LiTiPtGa (F-43m), in the LiZrPtGa lattice
functional: HSE06
calculated minimum direct energy gap: 1.986 eV
m$_h$* (harmonic average over directions): 0.893 mₑ
median optical excitation energy: 3.141 eV

CaAlSbS (R3m)
functional: r2SCAN
calculated minimum direct energy gap: 2.011 eV

MgZnSSe (R3m)
functional: HSE06
calculated minimum direct energy gap: 2.733 eV
m$_h$* (harmonic average over directions): 0.458 mₑ

Ga4Al3NP6 (R3m)
functional: evGW0@r2SCAN
calculated minimum direct energy gap: 1.430 eV

KCN5O2 (Cc), -1.5% biaxial strain in the (001) plane
functional: DD-RSH-CAM
calculated minimum direct energy gap: 6.627 eV

Ga2TeS (R3m), -3% uniaxial strain along [1-100]
functional: GW (G0W0 from r2SCAN)
calculated minimum direct energy gap: 1.561 eV

ScGa2BN4 (R3m)
functional: CAM-B3LYP
calculated minimum direct energy gap: 6.956 eV

GeC (R3m), on the lattice of SiC
functional: HSE06
calculated minimum direct energy gap: 4.706 eV

Ga$_5$H$_9$ (I4mm), external pressure of 1 GPa
functional: HSEsol
calculated minimum direct energy gap: 3.137 eV
median optical excitation energy: 5.987 eV

YWN$_3$ (Pmc2$_1$)
functional: HSE06
calculated minimum direct energy gap: 2.848 eV
median optical excitation energy: 6.147 eV

CaO (P63/mmc)
functional: MS0
calculated minimum direct energy gap: 4.100 eV
experiment: CaO (Fm-3m): smallest direct gap 7.08 eV (assigned to Γ though others put the least direct gap at X, at an unstated temperature)

LaAlS3 (R-3c), -1.5% uniaxial strain along [1-100]
functional: r2SCAN
calculated minimum direct energy gap: 1.771 eV

C$_4$H$_6$ (C2/m), -2.25% biaxial strain parallel to (001), zero out-of-plane strain
functional: HSE06+D3(BJ)
calculated minimum direct energy gap: 6.205 eV

Cs$_5$AuO$_2$Te (P4/mmm), +0.75% axial strain in the [001] direction
functional: LDA
calculated minimum direct energy gap: 1.019 eV

SrPbCr$_2$O$_8$ (I-4m2), in the SrCaCr$_2$O$_8$ lattice
functional: PBEsol
calculated minimum direct energy gap: 2.285 eV

HfZr$_2$S$_3$Se$_3$ (Cm), (001)-plane biaxial strain: +0.8%
functional: vdW-DF-cx
calculated minimum direct energy gap: 0.887 eV

Mg$_4$ZnS$_5$ (R3m), +1.5% [11-20] uniaxial strain, lateral dimensions fixed
functional: r2SCAN
calculated minimum direct energy gap: 3.208 eV

C$_7$H$_7$NO$_2$S$_4$ (P2$_1$/c)
functional: HSE06+D3
calculated minimum direct energy gap: 2.258 eV
m$_h$* (harmonic average over directions): 4.394 mₑ

Ga$_2$SeTe$_2$ (Imm2), +0.75% axial strain in the [100] direction
functional: M06
calculated minimum direct energy gap: 2.550 eV
experiment: unstrained Ga2SeTe2 (defect zincblende with ordered vacancy planes, F-43m): band gap 1.22 eV (optical transmission and reflectance)

Cu$_3$NS$_4$ (I-42m), in the Cu$_3$BS$_4$ lattice
functional: HSE06
remark: doubtful
calculated minimum direct energy gap: 0.919 eV

CsGaCdCl6 (P312)
functional: PBEsol
calculated minimum direct energy gap: 3.618 eV

Cd$_2$Be$_3$Te$_5$ (I-4m2)
functional: HSE06
calculated minimum direct energy gap: 2.573 eV

wurtz-stannite copper zinc silicon sulfide, +1.5% [001] uniaxial strain, lateral dimensions fixed
functional: WC
calculated minimum direct energy gap: 1.488 eV
experiment: unstrained Cu2ZnSiS4 (wurtz-stannite, Pmn21): smallest direct gap 3.32 eV (300 K)

Sn$_2$HfGeO$_6$ (R3)
functional: HSE06
calculated minimum direct energy gap: 3.621 eV